With TASK, we obtain for K2AgI2Br [Immm] (keeping the K2NaI2Br lattice) a computed E_gap of 3.95 eV.

With PET-OMAD-S (machine-learned potential), we obtain for W3Mo5 [C2] a lowest Γ-point phonon frequency excluding acoustic modes (imaginary reported as negative) of 131.6 1/cm.

Calculations on NbWCr2 [Fm-3m] with PBEsol yield an average volume per atom of 13.8 Å³ per atom.

Calculations on AgPdP [F-43m] with r2SCAN yield a calculated density of 8.102 g/cm3, an average nearest-neighbor distance of 2.537 Å, an a-axis lattice constant of 5.858 Å and a mean Ag-site bond distance (CN = 4) of 2.537 Å.

Calculations on Hf2In2N [R-3m] with PET-MAD-S 1.6 (machine-learned potential) yield an elastic tensor component C44 of 49.69 GPa, a νH of 0.247, a polycrystalline P-wave velocity of 4.183 km s⁻¹, a transverse elastic wave velocity in the polycrystal of 2.424 km s⁻¹ and a Debye temperature from elastic constants of 302.2 K.

With r2SCAN, we obtain for Si3GeC6 [Cm] an average volume per atom of 10.2 Å³ per atom.

With LDA, we obtain for NiCuTe [P4/nmm] an average volume per atom of 15.0 Å³ per atom.

Calculations on SnSi3 [P-3m1] (at a pressure of 6 GPa) with r2SCAN yield an a-axis lattice constant of 3.932 Å, a c-axis length of 13.10 Å, a calculated density of 3.843 g/cm3, an average nearest-neighbor distance of 2.368 Å, a shortest Sn–neighbor distance in the first coordination shell of 2.479 Å and a maximum distance from Sn to its first-shell neighbors of 2.546 Å.

With LC-ωPBE, we obtain for nickel tantalate (NiTa2O6) [C2/m] a maximum spin magnetic moment on a single atom of 1.765 Bohr magnetons. Experimentally, NiTa2O6 (tri-rutile, P42/mnm) has an ordered moment of 1.93 μB (for Ni, 2 K, neutron powder diffraction).

With mBEEF, we obtain for PbSi3Ge4 [R3m] a N(E) within ~0.2 eV of EF of 0.107 states/eV per atom.

Calculations on La2TaNb3Rh4 [C222] with PBEsol yield an enthalpy of formation of -0.32 eV/atom.

With HSE06+D3, we obtain for I2Br [C2] (+1% [010] uniaxial strain) (remark: doubtful: it relaxed to a cell whose proportions differ from the given one's by over 8%) an average volume per atom of 45.6 Å³ per atom.

Calculations on carborundum (SiC) [P3m1] (+3% [11-20] uniaxial strain) with PET-OMAD-S (machine-learned potential) yield a strain energy Es of 12.15 meV per atom and a uniaxial stress σ (positive in tension) of 12.34 GPa.

Calculations on FrPb2F5 [I4/mmm] with r2SCAN+SOC yield an average volume per atom of 19.8 Å³ per atom.

Calculations on HfCoNiSi3 [R3m] (at 6 GPa) with r2SCAN yield an average volume per atom of 14.0 Å³ per atom.

Calculations on TaNb3Pt [Cmmm] with r2SCAN yield a N(E) within ~0.4 eV of EF of 1.008 states/eV per atom, a highest Gamma-point phonon wavenumber of the calculated cell of 237.2 1/cm and an excess enthalpy over a mechanical mixture of Fmmm Ta4Pt and Fmmm Nb4Pt of 1.997 meV per atom.

With PET-OMAD-S (machine-learned potential), we obtain for Sr2Zn4InGaGe2 [Amm2] (keeping the Sr2Zn4AlGaGe2 lattice) a lowest Γ-point phonon frequency excluding acoustic modes (imaginary reported as negative) of 47.65 1/cm.

Calculations on BaAgSi3 [I4mm] with optB88-vdW yield an average volume per atom of 21.8 Å³ per atom.

Calculations on Cs2CaCd2S4 [C2/m] with r2SCAN+SOC yield a hole conductivity effective mass (directional harmonic mean) of 0.918 m0.

Calculations on Cd5SSe2Te2 [R3m] with PET-OMAD-S+D3(BJ) (machine-learned potential) (remark: without LO-TO splitting) yield a highest-frequency Γ mode without LO–TO splitting of 285 1/cm.

Calculations on TiCr2SiC4 [P3m1] with SevenNet-0 (machine-learned potential) (remark: doubtful: it relaxed to a cell whose proportions differ from the given one's by over 8%) yield a bulk modulus B of 226 GPa.

Calculations on GaBP2 [R3m] (ε_biax = +1.5% in the (10-10) plane, all other strains zero) with r2SCAN yield a computed minimum direct band gap of 1.424 eV.

Calculations on InAlSe3 [R3c] with r2SCAN yield an elastic tensor component C13 of 41.46 GPa, an elastic tensor component C33 of 118.4 GPa, an elastic tensor component C44 of 24.25 GPa, a νH of 0.316, a polycrystalline P-wave velocity of 4.542 km s⁻¹ and a transverse elastic wave velocity in the polycrystal of 2.354 km s⁻¹.

Calculations on V6RuPd [Pm-3] with SCAN yield an average volume per atom of 13.4 Å³ per atom.